Calculations on a two-dimensional crystal of orthorhombic V2O5 (Pmmn) (1L) with r²SCAN+D3(BJ) yield an E_vac − E_VBM of 9.18 eV. With HSE06@PBE, we obtain for the (10-10) surface of 2H-SiC (P63mc) (10.7 Å film, hydrogen-capped) an E_vac − E_VBM of 5.55 eV. With PBE, we obtain for the (110) face of GaP (5.8 Å thin film) an E_vac − E_VBM of 5.41 eV. When the (110) surface of GaP (F-43m) is measured, the ionisation energy is 6.01 eV ((110) face). With PBEsol, we obtain for the (010) face of Ga3PAs2 (Imm2) (11.8 Å thin film) an E_vac − E_VBM of 5.00 eV.